Computed values

1. trigonal BaSn2S3 (No. 164): PET-MAD-S 1.6 (machine-learned potential) lowest optical phonon at the zone centre (negative if imaginary) -45.03 cm⁻¹
2. orthorhombic InGa3N4 (No. 25): r2SCAN lowest optical phonon at the zone centre (negative if imaginary) 113.5 cm⁻¹, mean lattice thermal conductivity at 300 K 84.44 W/(m K), mean lattice thermal conductivity at 300 K with a single isotope of each element 95.70 W/(m K) [experiment: In0.25Ga0.75N (alloy, P63mc): thermal conductivity = 2.8 W/(m K) (film, 608 nm, 295 K, time-domain thermoreflectance)]
3. tetragonal Co4Pd5 (No. 139): MACE-MPA-0 (machine-learned potential) lowest optical phonon at the zone centre (negative if imaginary) 100.0 cm⁻¹
4. orthorhombic Sr2CdAsSb (No. 36), +0.5% equibiaxial strain in (010): PBEsol lowest optical phonon at the zone centre (negative if imaginary) 49.62 cm⁻¹
5. β-CuAlO2: SevenNet-0 (machine-learned potential) lowest optical phonon at the zone centre (negative if imaginary) -25.65 cm⁻¹
6. orthorhombic NiAu2CuSn2 (No. 71), uniaxially strained by +2.25% along [001], zero transverse strain: HSE06 lowest optical phonon at the zone centre (negative if imaginary) 44.92 cm⁻¹
7. rhombohedral CsNa2BiF6 (No. 146): PET-MAD-S 1.6 (machine-learned potential) lowest optical phonon at the zone centre (negative if imaginary) 66.00 cm⁻¹
8. tetragonal Zn2SnSiAs4 (No. 121): HSE06 lowest optical phonon at the zone centre (negative if imaginary) 71.71 cm⁻¹
9. trigonal AlB2N3 (No. 156), +1% equibiaxial strain in (11-20): PBEsol lowest optical phonon at the zone centre (negative if imaginary) 234.4 cm⁻¹, mean lattice thermal conductivity at 300 K 103.1 W/(m K), lattice thermal conductivity across the c axis at 300 K 116.9 W/(m K), lattice thermal conductivity along the c axis at 300 K 75.47 W/(m K), mean lattice thermal conductivity at 300 K with a single isotope of each element 109.7 W/(m K)
10. tetragonal MgHgSe2 (No. 122), uniaxial [001] strain of +2%: PBEsol lowest optical phonon at the zone centre (negative if imaginary) 28.18 cm⁻¹
11. AgCd2InS4 (I-42m), -1.5% biaxial strain in the (001) plane: HSE06 lowest optical phonon at the zone centre (negative if imaginary) 46.56 cm⁻¹
12. In2Ga3N3Sb2 (R3m): MACE-MPA-0 (machine-learned potential) lowest optical phonon at the zone centre (negative if imaginary) 15.05 cm⁻¹
13. trigonal TiSnPtS6 (No. 156): r²SCAN+D3(BJ) lowest optical phonon at the zone centre (negative if imaginary) 23.37 cm⁻¹
14. open-framework Si (Si24) (Cmcm), +1% biaxial strain in the (010) plane, other dimensions held: PBEsol lowest optical phonon at the zone centre (negative if imaginary) 58.10 cm⁻¹
15. Co3PtN (Pm-3m), +1% biaxial strain in the (001) plane: r2SCAN lowest optical phonon at the zone centre (negative if imaginary) 124.7 cm⁻¹
16. Sn2Ge2STe3 (R3m), -1.5% biaxial strain in the (0001) plane: r2SCAN lowest optical phonon at the zone centre (negative if imaginary) 35.44 cm⁻¹, mean lattice thermal conductivity at 300 K 1.146 W/(m K), lattice thermal conductivity across the c axis at 300 K 1.447 W/(m K), lattice thermal conductivity along the c axis at 300 K 0.543 W/(m K), mean lattice thermal conductivity at 300 K with a single isotope of each element 1.155 W/(m K)